Compound; Symmetry; System; Functional; Remark; Result; lab value
tetragonal Mg2CuZnO4; P4mm; -; MACE-MPA-0 (machine-learned potential); -; lowest Γ-point phonon frequency excluding acoustic modes (imaginary reported as negative) 106.9 cm⁻¹; -
cubic Ca6N2SbAs; Fm-3m; -1.2% equibiaxial strain in (110); PBE; -; "elastic strain energy 3.065 meV atom⁻¹; mean in-plane stress σ_∥ (positive = tensile) -1.776 GPa"; -
wurtzite cadmium(II) selenide; -; -; PBEsol+D3(BJ); -; average volume per atom 27 Å³/atom; volume = 28.05 Å³/atom (diffraction)
orthorhombic Ir5Co3Al8; Amm2; +2% equibiaxial strain in (100); LDA; -; "longest Co–neighbour distance in the first coordination sphere 3.008 Å; (100) out-of-plane strain -1.641 %"; -
trigonal HfSi2C3; P3m1; -; rev-vdW-DF2; -; average volume per atom 12 Å³/atom; -
SnZnSe2; -; sheet; PBE0@PBE; -; calculated E_g^dir 2.912 eV; -
trigonal Ti2CN; P-3m1; -; r²SCAN; -; average volume per atom 10 Å³/atom; -
NaLaTi2O6; P4/mmm; -; r²SCAN; -; calculated band-gap energy 2.6 eV; -
monoclinic Ti3S2Se2Te2; C2/m; -; rev-vdW-DF2; -; Ti-site bond length averaged over the 6 nearest neighbours 2.583 Å; -
monoclinic MgMnS2; C2/m; -; HSE06; -; largest local magnetic moment (spin contribution) 4.469 Bohr magnetons; -
NaLiTaNbO6; C2; -; MACE-MPA-0 (machine-learned potential); without LO-TO splitting; ω_max(Γ) 735 cm⁻¹; -
brookite (titanium(IV) oxide); -; under uniaxial strain of -1% in the [001] direction; LDA; -; electron effective mass 1.65 mₑ; unstrained TiO2 (anatase, I41/amd): electron mass = 1 m_e (single crystal)